DFT results

Q: What does RPBE give for HfZrZn6 in I4mm (remark: doubtful: it includes the strain energy of another functional's geometry)?
A: The heat of formation is -0.23 eV atom⁻¹.

Q: What does PET-MAD-S 1.6 (machine-learned potential) give for CdMg<sub>10</sub>Tl in C2?
A: The heat of formation is -0.03 eV atom⁻¹.

Task: estimate the PBE result for AlAs<sub>3</sub>In<sub>2</sub> in Pm (remark: doubtful: it includes the strain energy of another functional's geometry).
Answer: heat of formation -0.31 eV atom⁻¹

Task: estimate the PBEsol result for ordered Mg<sub>0.5</sub>Hg<sub>0.5</sub>S in P-4m2 (at the lattice parameters of CdHgS<sub>2</sub>).
Answer: K<sub>0</sub> 47 GPa

Task: estimate the r²SCAN result for NNb in Fm-3m.
Answer: average volume per atom 10.7 Å3/atom
In experiments on NNb (Fm-3m), the volume is 10.57 Å³/atom (diffraction).

Task: estimate the LDA result for rutile HfO<sub>2</sub> in P4<sub>2</sub>/mnm (remark: doubtful: it includes the strain energy of another functional's geometry).
Answer: heat of formation -3.82 eV atom⁻¹
When HfO2 (phase not stated) is measured, the formation enthalpy is -1147.7 kJ/mol, or -3.965 eV/atom.

Q: What does r²SCAN+D4 give for ordered CuIn<sub>0.5</sub>Ga<sub>0.5</sub>O<sub>2</sub> in P-6m2?
A: The calculated E<sub>g</sub> (direct) is 1.449 eV.

Task: estimate the PBEsol result for Na2CdSe2 in Ibam.
Answer: m<sub>h</sub>* (harmonic average over directions) 0.425 m0, polycrystalline shear modulus in the Voigt-Reuss-Hill approximation 9.55 GPa, Hill-averaged Young's modulus 25.38 GPa, Poisson's ratio (Voigt–Reuss–Hill average) 0.328 and longitudinal sound velocity v<sub>l</sub> (polycrystalline) 3.027 km/s

Q: What does PBEsol give for hexagonal diamond (C) ((0001) biaxial strain, ε = -2%)?
A: The electron effective mass m* is 0.37 m0.
Experiment gives unstrained C (diamond, Fd-3m) an electron mass of 0.386 m_e (single crystal, conductivity, time-resolved cyclotron resonance).

Task: estimate the PBE result for omega-phase Zr.
Answer: K<sub>0</sub> 96 GPa
Experiment gives Zr (P6/mmm) a bulk modulus of 104 GPa (ultrasonic interferometry at 6.9-10.9 GPa).

Task: estimate the rev-vdW-DF2 result for WCrTe4 in P-6m2.
Answer: average volume per atom 25.5 Å3/atom

Q: What does PBE give for CdSSeSn in R3m?
A: The electron effective mass m* is 0.51 m0.

Task: estimate the AM05 result for ordered Si<sub>0.5</sub>Ge<sub>0.5</sub> in P6<sub>3</sub>/mmc.
Answer: average volume per atom 17.4 Å3/atom

Q: What does PBEsol give for NiPd<sub>2</sub>Sn in Pmmn (at the lattice parameters of Ag<sub>2</sub>NiSn)?
A: The calculated VBM–CBM gap is 0.00 eV.

Q: What does r²SCAN give for NaLiIr2O4 in P2/m (+2.4% biaxial strain in the (010) plane)?
A: The calculated E<sub>g</sub> (direct) is 1.676 eV.

Q: What does PBEsol give for GaN<sub>4</sub>Sc<sub>2</sub>Y in Pmmm?
A: The lowest optical phonon frequency at Γ (imaginary shown as negative) is -117.9 cm⁻¹.

Q: What does PBEsol give for cubic SZn ((001) biaxial strain, ε = +2%)?
A: The average volume per atom is 19.7 Å3/atom.
Experimentally, unstrained SZn (F-43m) has a volume of 19.78 Å³/atom (diffraction).

Task: estimate the PBE result for Li2PdH4 in I4/mmm (-3% biaxial strain in the (001) plane).
Answer: average volume per atom 9.0 Å3/atom

Task: estimate the PBEsol result for HfMoN<sub>4</sub>Sr<sub>2</sub> in C2/m.
Answer: average DOS within approximately ±0.2 eV of the Fermi level 0.452 states/eV per atom

Task: estimate the PBE result for MoSi<sub>6</sub>W<sub>2</sub> in C2/m ((001) biaxial strain, ε = -4.5%).
Answer: average volume per atom 12.8 Å3/atom

Q: What does rev-vdW-DF2 give for Bi2CoAlO6 in Pmm2 (-0.8% biaxial strain in the (001) plane) (remark: not the ground state)?
A: The magnetic moment per atom is 0.40 μB per atom.

Task: estimate the PBEsol result for Cd<sub>4</sub>Se<sub>4</sub>SnTe in R3m.
Answer: heat of formation -0.46 eV atom⁻¹

Q: What does PBE give for ordered Mg<sub>2</sub>Si<sub>0.5</sub>Ge<sub>0.5</sub> in R-3m ((0001) biaxial strain, ε = -0.8%)?
A: The ε<sub>⊥</sub> (normal to the (0001) plane) is 0.340 %.

Task: estimate the PBEsol result for ordered Hg<sub>0.5</sub>Zn<sub>0.5</sub>Se in P2.
Answer: average volume per atom 22.6 Å3/atom